Computed values

PET-OMAD-S (machine-learned potential) predicts that cubic Cs3Sb (Fm-3m, no. 225) (+1.6% equibiaxial strain in (110)) has a volume per atom of 46.7 Å³/atom.
r²SCAN gives TiRuPt2Si8 (P2/m) (at 4 GPa) a volume per atom of 15.3 Å³/atom.
r²SCAN predicts that tetragonal Ag2 Lu1 (I4/mmm, no. 139) has a volume per atom of 20.1 Å³/atom.
MACE-MPA-0 (machine-learned potential) gives LaLiOS (P4/nmm) a volume per atom of 17.6 Å³/atom.
GGA-PBEsol gives hexagonal Ge1 Si2 Sn1 (P-6m2, no. 187) a volume per atom of 23.9 Å³/atom.
r²SCAN predicts that orthorhombic FeS2 (uniaxially strained by +0.8% along [001]) has a volume per atom of 13.6 Å³/atom. In experiments on unstrained FeS2 (Pnnm), the volume is 13.61 Å³/atom (diffraction).
GFN1-xTB (tight binding) predicts that hexagonal Ge1 Si1 (P-6m2, no. 187) (uniaxially strained by +1% along [11-20]) has a volume per atom of 23.3 Å³/atom.
MACE-MPA-0 (machine-learned potential) predicts that orthorhombic Nb1 Si4 Ti1 (F222, no. 22) has a volume per atom of 14.5 Å³/atom.
DFT-LDA predicts that B1 AgF (+0.5% equibiaxial strain in (110)) has a volume per atom of 13.9 Å³/atom. In the lab, unstrained AgF (Fm-3m) shows a volume of 14.89 Å³/atom (diffraction).
AM05 predicts that tetragonal Cs2 Nb1 O6 Ta1 (P4/mmm, no. 123) has a volume per atom of 13.8 Å³/atom.
PBE+D3(BJ) gives trigonal S7 Se3 Sn5 (P3m1, no. 156) (P3m1 ordering, 30% unlike pairs) a volume per atom of 23.3 Å³/atom.
PET-OMat-S (machine-learned potential) predicts that orthorhombic Co4 Hf1 Si4 Zr1 (Cmmm, no. 65) (at 2.5 GPa) has a volume per atom of 13.3 Å³/atom.
GGA-PBE predicts that ScBiO3 (P63/mmc) has a volume per atom of 15.6 Å³/atom. In the lab, ScBiO3 (C2) shows a volume of 13.73 Å³/atom (diffraction).
PET-MAD-S 1.6 (machine-learned potential) predicts that Zn2GeSiN4 (Pc) (+2.4% uniaxial strain along [001]) has a volume per atom of 10.9 Å³/atom.
SevenNet-l3i5 (machine-learned potential) predicts that GeTiO4 (P-4m2) has a volume per atom of 10.4 Å³/atom.
GGA-PBEsol gives rhombohedral Co7 Mo3 W3 (R3m, no. 160) (uniaxially strained by +1% along [0001]) a volume per atom of 12.4 Å³/atom.
EAM (force field) gives trigonal Al3 Co1 Cu1 (P3m1, no. 156) a volume per atom of 15.7 Å³/atom.
vdW-DF2 predicts that Cu3AsS4 (Pmn21) (-1.5% biaxial strain in the (001) plane) has a volume per atom of 20.6 Å³/atom. Measurements on unstrained Cu3AsS4 (Pmn21) find a volume of 18.46 Å³/atom (diffraction).
GGA-PBE predicts that orthorhombic Ti1 W2 (Fmmm, no. 69) has a volume per atom of 16.2 Å³/atom.
rev-vdW-DF2 predicts that GeSi2C3 (P3m1) has a volume per atom of 11.6 Å³/atom.
GGA-PBEsol predicts that monoclinic Ag5 In3 O4 (C2/m, no. 12) has a volume per atom of 18.4 Å³/atom.
PET-OMat-S (machine-learned potential) predicts that rhombohedral Al1 N2 Sc1 (R3m, no. 160) (-0.75% equibiaxial strain in (10-10)) has a volume per atom of 12.5 Å³/atom.
SevenNet-l3i5 (machine-learned potential) predicts that orthorhombic Al1 B2 N2 P1 (Imm2, no. 44) (-1.2% equibiaxial strain in (001)) has a volume per atom of 13.4 Å³/atom.
SevenNet-l3i5 (machine-learned potential) gives trigonal Al1 Cu2 In1 O4 (P-3m1, no. 164) (+3% equibiaxial strain in (10-10)) a volume per atom of 12.5 Å³/atom.
r²SCAN gives tetragonal Ge2 Pt2 Th1 (P4/nmm, no. 129) a volume per atom of 19.1 Å³/atom.
GGA-PBE predicts that monoclinic Al2 Mg3 N4 (C2/c, no. 15) (+1% equibiaxial strain in (100)) has a volume per atom of 11.1 Å³/atom.
GGA-PBEsol predicts that chalcopyrite CuGaSe2 (I-42d, no. 122) (uniaxially strained by -0.5% along [110]) has a volume per atom of 21.4 Å³/atom. As measured, unstrained CuGaSe2 (I-42d) has a volume of 21.76 Å³/atom (293 K, diffraction).
PET-OMat-S (machine-learned potential) predicts that V2MnCoAs2 (R3m) (-4.5% biaxial strain in the (11-20) plane) has a volume per atom of 13.4 Å³/atom.
GGA-PBEsol gives orthorhombic Ge1 O8 Si3 (Pmmm, no. 47) a volume per atom of 8.3 Å³/atom.
PET-OMat-S (machine-learned potential) predicts that cubic Ge1 Mg4 O8 Si1 (F-43m, no. 216) has a volume per atom of 10.0 Å³/atom.
DFT-LDA predicts that GaBNAs (P-6m2) has a volume per atom of 16.2 Å³/atom.
MACE-MPA-0 (machine-learned potential) gives rhombohedral Al1 C5 Ta3 Zr1 (R3m, no. 160) (uniaxially strained by -1.5% along [0001]) a volume per atom of 11.2 Å³/atom.